First-principles data

Formula & Symmetry & Case & Functional & Remark & Result & lab value \\
\hline
SnReSe$_4$ (tin rhenium selenide) & P3m1, trigonal & P = 0.5 GPa & rev-vdW-DF2 & - & electronic DOS in a window of about ±0.2 eV centered on the Fermi energy 0.498 states/eV per atom; spin polarization P close to the Fermi level 53.82 %; maximum spin magnetic moment on a single atom 0.836 μ_B & - \\
Fe2AsBr & R-3m & - & DFT-PBEsol & doubtful & atomic volume 17.1 Å^3/atom & - \\
Al$_2$SeS & P$\bar{6}$m2, hexagonal & -1.2% (0001) biaxial strain & PBE+D3(BJ) & - & lowest optical-branch frequency at the BZ center (negative for an imaginary mode) 24.09 1/cm; ε$_∞$ (isotropic average) 6.518 & - \\
SrLaCrO$_4$ (strontium lanthanum chromium oxide) & P2$_1$2$_1$2$_1$, orthorhombic & - & PBE+U & - & maximum spin magnetic moment on a single atom 2.870 μ_B & SrLaCrO4 (tetragonal K2NiF4-type layered perovskite, I4/mmm): ordered moment = 2.25 μB (single crystal, for Cr, 4 K, single-crystal neutron diffraction) \\
HfZrN$_2$ (hafnium zirconium nitride) & P$\bar{3}$m1, trigonal & P$\bar{3}$m1 site ordering, fraction of unlike pairs = 38% & PET-OMat-S (machine-learned potential) & - & bulk modulus 237 GPa & - \\
NbWV$_2$O$_8$ (niobium tungsten vanadium oxide) & P2/m, monoclinic & under uniaxial strain of +2% in the [100] direction & DFT-PBE & - & electronic DOS in a window of about ±0.4 eV centered on the Fermi energy 0.492 states/eV per atom; spin polarization P close to the Fermi level 68.35 %; maximum spin magnetic moment on a single atom 1.641 μ_B; strain energy 2.020 meV/atom; uniaxial normal stress (compression negative) 3.147 GPa & - \\
Hg$_2$STe & P4/mmm, tetragonal & P = 3 GPa & AM05 & - & atomic volume 23.2 Å^3/atom & - \\
Ag$_8$S (silver sulfide) & Immm, orthorhombic & relaxed from Immm & MACE-MPA-0 (machine-learned potential) & - & atomic volume 20.1 Å^3/atom & - \\
Y$_4$Co$_4$CuP$_8$ (yttrium cobalt copper phosphide) & Amm2, orthorhombic & - & DFT-PBE & - & atomic volume 15.9 Å^3/atom & - \\
Co$_2$RuPd$_2$Si$_5$ (cobalt ruthenium palladium silicide) & P4mm, tetragonal & - & DFT-PBEsol & - & density 7.817 g/cm³; mean nearest-neighbour distance 2.465 Å; length of lattice vector a 2.851 Å; cell parameter along the c axis 14.96 Å; mean distance between the ruthenium site and the 12 closest atoms 2.619 Å & - \\
Cu2BrI & Pmc21 & - & DFT-PBEsol & - & calculated band gap E$_g$ 0.63 eV & - \\
WMoSe$_4$ (tungsten molybdenum selenide) & - & 2D sheet & DFT-r2SCAN & - & ionization potential 5.46 eV & - \\
CsCd$_4$P$_3$ (cesium cadmium phosphide) & R$\bar{3}$m, rhombohedral & - & DFT-PBEsol & - & atomic volume 25.3 Å^3/atom & - \\
B2 LuAu & Pm$\bar{3}$m, cubic & under biaxial strain of +3% in the (001) plane, other dimensions fixed & SevenNet-0 (machine-learned potential) & - & strain energy 22.42 meV/atom; half-trace of the in-plane stress tensor (compression negative) 5.072 GPa & - \\
Mn2FeCuSb2 & R3m & - & PET-OMat-S (machine-learned potential) & - & ΔE$_f$ 0.05 eV per atom & - \\
La-Y-Au-Bi compound LaYAu$_2$Bi$_4$ & P4mm, tetragonal & - & PET-OMat-S (machine-learned potential) & - & lowest optical-branch frequency at the BZ center (negative for an imaginary mode) 29.17 1/cm & - \\